First-principles data

When In4NAs2Bi (I-4) is calculated with SevenNet-l3i5 (machine-learned potential), the formation energy is 0.06 eV per atom.

We ran HSE06 on InMnGaF6 (P312) (remark: doubtful: two programs disagree under PBEsol) and found that its lattice constant c is 5.968 Å, its mean distance to the nearest neighbour is 2.033 Å and its shortest distance from F to its first shell of neighbours is 1.906 Å.

When hexagonal Ti6PtAs2 (#189) is calculated with r2SCAN, the density of states within about 0.2 eV of the Fermi level is 0.715 states/eV per atom.

We ran PBEsol on orthorhombic MgCd2Zn3Se6 (#25) and found that its formation energy is -0.71 eV per atom.

When monoclinic MnNi5 (#10) is calculated with PBEsol, the magnetic moment is 0.97 μB per atom.

We ran HSE06 on Hf2AlN (Immm) and found that its bulk modulus is 159 GPa.

We ran HSE06 on tetragonal CoAgNi4Ga2 (#139) and found that its magnetic moment is 0.26 μB per atom.

When orthorhombic RuCuAl2 (#65) is calculated with PBEsol, the formation energy is -0.51 eV per atom.

When orthorhombic ZrV3C4 (#47) is calculated with optB88-vdW (remark: doubtful: it includes the strain energy of another functional's geometry), the formation energy is -0.58 eV per atom.

When rhombohedral MgVCl6 (#148) is calculated with PBEsol+U, the density of states within about 0.2 eV of the Fermi level is 0.496 states/eV per atom, the spin polarisation near the Fermi level is 100 % and the largest spin moment on one atom is 1.305 μB.

We ran optB88-vdW on orthorhombic ordered Hf0.75Zr0.25 (#25) and found that its formation energy is 0.00 eV per atom.

Measurements on AsPO4 (Pnma) find a volume of 12.71 Å³/atom (diffraction). We ran PBEsol on orthorhombic AsPO4 (#63) and found that its volume is 12.8 Å³ per atom.

We ran SCAN on Pb3Ge5 (Amm2) (+2.25% biaxial strain in the (010) plane) and found that its calculated band gap is 0.00 eV.

When Al4P3As (P-4m2) (+2% biaxial strain in the (001) plane) is calculated with r2SCAN, the energy relative to the unstrained cell is 6.811 meV/atom and the mean in-plane stress, positive in tension is 2.543 GPa.

When hexagonal ordered Na0.5Li0.5S (#187) is calculated with SevenNet-l3i5 (machine-learned potential) (remark: without LO-TO splitting), the highest zone-center phonon is 413 cm⁻¹.

When orthorhombic NbMo4Si (#38) is calculated with HSE06, the longitudinal speed of sound in a polycrystal is 6.270 km/s, the transverse speed of sound in a polycrystal is 2.990 km/s and the elastic Debye temperature is 404.1 K.